RaPdO2 [Cmcm, no. 63], nitrogen-on-oxygen substitution (N_O), 1 in 16
functional: r2SCAN+D3(BJ)
remark: doubtful
theoretical widest gap in the density of states around EF: 0.591 eV

Cs2Li2CdHgSe4 [C222, no. 21]
functional: r2SCAN meta-GGA
theoretical bandgap: 1.70 eV

SrCaS2O8 [P-3m1], F substituting for O (1-fold site), 1 in 24
functional: MS1
remark: doubtful: it includes the strain energy of another functional's geometry
ΔE_sub: 1.52 eV

Ti2V3Si4 (100) surface [P2_1/c, no. 14], 12.1 Å film
functional: r2SCAN meta-GGA
E_surf: 2.17 J/m2

CsH [P63/mmc], (10-10) surface, 18.6 Å film
functional: DFT (PBEsol)
E_vac − E_CBM: 0.50 eV

Pd8AgZn2 (100) surface [C2/m, no. 12], 19.6 Å film
functional: r2SCAN meta-GGA
mean distance to the closest neighbouring atom: 2.621 Å
separation of the film's two opposite outermost atomic planes: 18.50 Å
minimum nearest-neighbour distance: 2.496 Å

MoPtPdNi [P4mm], (110) surface, 5.7 Å film
functional: r2SCAN meta-GGA
E_surf: 2.36 J/m2

CoFe (010) surface [Cmme, no. 67], 4.0 Å film
functional: DFT (PBEsol)
remark: doubtful
electronic density of states near the Fermi level (within about 0.2 eV): 0.944 states/eV per atom

Cu7Zn [Fm-3m, no. 225], neutral carbon in an interstitial position (C_i), 32-atom cell, Cu-rich
functional: r2SCAN meta-GGA
formation energy: 2.62 eV

Al3GaP4S12Se4 [P1, no. 1]
functional: r2SCAN meta-GGA
ρ_calc: 2.842 g/cm^3
mean distance to the closest neighbouring atom: 2.115 Å
a: 8.027 Å
unit cell dimension b: 8.848 Å
c lattice constant: 9.924 Å
average bond length from Al to its 4 closest atoms: 2.306 Å

SrCa3Ag2Pd2 [P-4m2, no. 115]
functional: DFT (PBEsol)
ΔHf: -0.42 eV/atom

K2MnH6 (110) surface [Fm-3m, no. 225], 8.6 Å film
functional: HSE06 hybrid DFT
largest single-site spin moment (m_max): 2.672 Bohr magnetons

Pd3AgO6 [Cmmm, no. 65]
functional: PBEsol+DMFT
largest paramagnetic-state d-shell local moment at long times: 0.023 Bohr magnetons
largest instantaneous d-shell magnetic moment: 1.137 Bohr magnetons
ratio of the quasiparticle effective mass to the band mass: 1.011

LaCu2Sb2Se2O4 [Fmmm, no. 69], cadmium-on-copper substitution (Cd_Cu), 1 in 6
functional: r2SCAN meta-GGA
remark: doubtful: the average over energy may be far from the value at the Fermi level itself, and can even change the other way
electronic density of states near the Fermi level (within about 0.4 eV): 0.205 states/eV per atom

WN [I41md]
functional: r2SCAN+SOC
electronic density of states near the Fermi level (within about 0.4 eV): 0.395 states/eV per atom

GaSiGe2C3N [Pm]
functional: HSE06 hybrid DFT
theoretical bandgap: 3.12 eV

HfSnO4 (010) surface [P2/c, no. 13], 11.5 Å film
functional: HISS
theoretical bandgap: 5.47 eV

Mg12Ag2AlGa [Cmmm, no. 65]
functional: TASK
theoretical bandgap: 0.00 eV

GeCu2O4 [C2/c, no. 15]
functional: r2SCAN meta-GGA
largest single-site spin moment (m_max): 0.687 Bohr magnetons
experimental value: GeCu2O4 (I41/amd): ordered moment 0.89 μB (for Cu, 2 K, neutron powder diffraction)

CoPt3Se8 [R-3m]
functional: HSE06 hybrid DFT
remark: doubtful: it includes the strain energy of another functional's geometry
ΔHf: -0.42 eV/atom

Pd2Au2AgCu2 (001) surface [C2/m, no. 12], 17.7 Å film
functional: r2SCAN meta-GGA
electronic density of states near the Fermi level (within about 0.2 eV): 0.282 states/eV per atom

Sr4In2Ga, thin (10-11)-oriented layer, about 14 Å thick (on the ordered crystal's own axes), with La for the outermost Sr
functional: HSE06 hybrid DFT
electronic density of states near the Fermi level (within about 0.2 eV): 0.688 states/eV per atom

Hf6ZrCN6 [Cm, no. 8], oxygen-on-nitrogen substitution (O_N) (site 2 of 6), 1 in 18
functional: r2SCAN meta-GGA
ΔE_sub: -1.00 eV

KRuPb2O6 (010) surface [P2_1/c, no. 14], 12.5 Å film
functional: HSEsol
remark: doubtful
workfunction: 5.52 eV